First-principles data

| Crystal | Symmetry | Case | Functional | Remark | Volume per atom [Å³ per atom] | experimental value |
|---|---|---|---|---|---|---|
| SiGeO4 | F-43m | - | DFT (PBE) | doubtful | 20 | - |
| CoNiCuAl3 | Cmcm | - | DFT (PBEsol) | - | 12 | - |
| wolframite-type ScTaO4 | P2/c | - | BLYP | - | 12 | - |
| PdNiSi4 | R-3m | - | DFT (PBEsol) | - | 14 | - |
| SiGe | P-6m2 | under an applied pressure of 2 GPa | revPBE | - | 22 | - |
| CoPd3GeSi3 | Pm | under an applied pressure of 8 GPa | r2SCAN meta-GGA | - | 14 | - |
| Nb | Im-3m | - | WC | - | 18 | volume = 18.07 Å³/atom (diffraction) |
| In2PAs | R3m | ε_biax = +1.2% in the (0001) plane | DFT (PBE) | - | 28 | - |
| alpha-Si3N4 | P31c | -3.6% biaxial strain in the (0001) plane | GFN1-xTB (tight binding) | - | 11 | unstrained Si3N4 (P31c): volume = 10.49 Å³/atom (diffraction) |
| FeRu3Zn2Pb2 | I4mm | - | MACE-MPA-0 (machine-learned potential) | - | 16 | - |
| GaAlNAs | P3m1 | under uniaxial strain of +4.5% in the [1-100] direction | rev-vdW-DF2 | - | 17 | - |
| PbHg5S3Se3 | Cm | - | r2SCAN meta-GGA | - | 29 | - |
| Sc2YN3 | Immm | - | PET-OMAD-S (machine-learned potential) | - | 12 | - |
| CuC5N3H4S | P2_1 | - | PET-MAD-S 1.6+D3(BJ) (machine-learned potential) | - | 11 | volume = 12.08 Å³/atom (293 K, diffraction) |
| PbSi3C4 | P3m1 | under uniaxial strain of +1.5% in the [11-20] direction | DFT (PBE) | - | 12 | - |
| Li2AgIn | F-43m | - | DFT (PBE) | - | 18 | volume = 17.74 Å³/atom (diffraction) |
| Ta2PtCu | P4/mmm | - | DFT (PBE) | - | 16 | - |
| GeTi2O6 | C2 | - | rigid-ion Morse (force field) | doubtful | 18 | - |
| CdPbSSe | Pmm2 | - | r2SCAN meta-GGA | - | 32 | - |
| KMg2Ga | F-43m | - | r2SCAN meta-GGA | - | 26 | - |
| Ge2SSe | Pmc21 | +1.5% biaxial strain in the (001) plane | rev-vdW-DF2 | - | 23 | - |
| PtCu2 | Fm-3m | - | PET-OMAD-S (machine-learned potential) | - | 16 | - |
| ZrHfSi2 | Pmmm | - | PET-OMAD-S (machine-learned potential) | - | 17 | - |
| TaSn3Se8 | P2/m | ε_biax = +0.5% in the (010) plane | PBE+D3(BJ) | - | 25 | - |